Computed values

ordered Hf0.25Ti0.75O2 [Cm] by HSE06 hybrid DFT => calculated minimum vertical gap between the valence and conduction bands 4.63 eV
2H-WS2 [P63/mmc] by HSE06 hybrid DFT => calculated minimum vertical gap between the valence and conduction bands 2.24 eV [lab value: smallest direct gap 1.97 eV (spectroscopic ellipsometry)]
KGd(CO3)2 [C2/c] by HSE06 hybrid DFT => calculated minimum vertical gap between the valence and conduction bands 5.70 eV
NbCoO4 [I41md] by HSE06 hybrid DFT => calculated minimum vertical gap between the valence and conduction bands 3.47 eV
WLa2N4 [Aea2] by HSE06 hybrid DFT => calculated minimum vertical gap between the valence and conduction bands 1.85 eV, bandgap calculated with spin–orbit coupling (SOC) 1.53 eV
Ga2Ca2O5 [Ima2] by HSE06 hybrid DFT => calculated minimum vertical gap between the valence and conduction bands 4.03 eV, bandgap calculated with spin–orbit coupling (SOC) 4.03 eV, mass per unit volume 4.57 g/cm^3, signed distance to the hull of all other phases (positive above) 24 meV atom⁻¹
HfCaN2 [R-3m] by HSE06 hybrid DFT => calculated minimum vertical gap between the valence and conduction bands 2.34 eV, bandgap calculated with spin–orbit coupling (SOC) 1.40 eV
cation-ordered wurtzite WZn3N4 by HSE06 hybrid DFT => calculated minimum vertical gap between the valence and conduction bands 4.08 eV
scheelite-type WBaO4 [I41/a] by HSE06 hybrid DFT => calculated minimum vertical gap between the valence and conduction bands 6.35 eV
Cu2CaO4 [P4/mnc] by HSE06 hybrid DFT => calculated minimum vertical gap between the valence and conduction bands 3.28 eV
Sr2TeSe [R-3m] by HSE06 hybrid DFT => calculated minimum vertical gap between the valence and conduction bands 3.25 eV
Mg3VS4 [Cmmm] by HSE06 hybrid DFT => calculated minimum vertical gap between the valence and conduction bands 3.06 eV
MnSiO3 [C2/c] by HSE06 hybrid DFT => calculated minimum vertical gap between the valence and conduction bands 4.21 eV, mass per unit volume 3.70 g/cm^3, signed distance to the hull of all other phases (positive above) 6 meV atom⁻¹ [lab value: MnSiO3 (rhodonite, P-1): density 3.6 g/cm³]
Sn8In32CdS31 [P1] by HSEsol => calculated minimum vertical gap between the valence and conduction bands 1.09 eV, bandgap calculated with spin–orbit coupling (SOC) 1.02 eV, mass per unit volume 5.03 g/cm^3, signed distance to the hull of all other phases (positive above) 28 meV atom⁻¹
ZrCoBi [F-43m] by HSE06 hybrid DFT => calculated minimum vertical gap between the valence and conduction bands 2.28 eV, bandgap calculated with spin–orbit coupling (SOC) 1.25 eV
ZnSrO2 [P-4m2] by HSE06 hybrid DFT => calculated minimum vertical gap between the valence and conduction bands 2.55 eV [lab value: ZnSrO2 (Pnma): band gap 3.95 eV (nanostructure, optical absorption edge)]
ordered In0.5Ga0.5As [P-42c] by HSE06 hybrid DFT => calculated minimum vertical gap between the valence and conduction bands 0.78 eV, bandgap calculated with spin–orbit coupling (SOC) 0.67 eV [lab value: In0.5Ga0.5As (alloy): band gap 0.8 eV (polycrystal, 100 K, direct, n = 5e16 to 2.5e18 cm-3, photoconductivity); In0.5Ga0.5As (alloy, F-43m): band gap 0.72 eV (polycrystal, 300 K, direct, n = 5e16 to 2.5e18 cm-3, photoconductivity)]
Si5C5H2 [Cmc21] by HSE06 hybrid DFT => calculated minimum vertical gap between the valence and conduction bands 2.56 eV
Co3Ta3Sb4 [I-43d] by HSE06 hybrid DFT => calculated minimum vertical gap between the valence and conduction bands 1.03 eV
ordered Mg0.5Hg0.5Te [P3m1] by HSE06 hybrid DFT => calculated minimum vertical gap between the valence and conduction bands 1.03 eV, bandgap calculated with spin–orbit coupling (SOC) 0.74 eV
Mn3Ni10O16 [C2/m] by r2SCAN+U => calculated minimum vertical gap between the valence and conduction bands 1.97 eV
Ga3AlTa2Sb2O16 [P2] by HSE06 hybrid DFT => calculated minimum vertical gap between the valence and conduction bands 4.38 eV, bandgap calculated with spin–orbit coupling (SOC) 4.39 eV
Rb3Ba5TiNb2VO17 [P1] by HSE06 hybrid DFT => calculated minimum vertical gap between the valence and conduction bands 4.83 eV, bandgap calculated with spin–orbit coupling (SOC) 4.82 eV
vacancy-ordered double perovskite Rb2ZrCl6 [Fm-3m] by HSE06 hybrid DFT => calculated minimum vertical gap between the valence and conduction bands 4.84 eV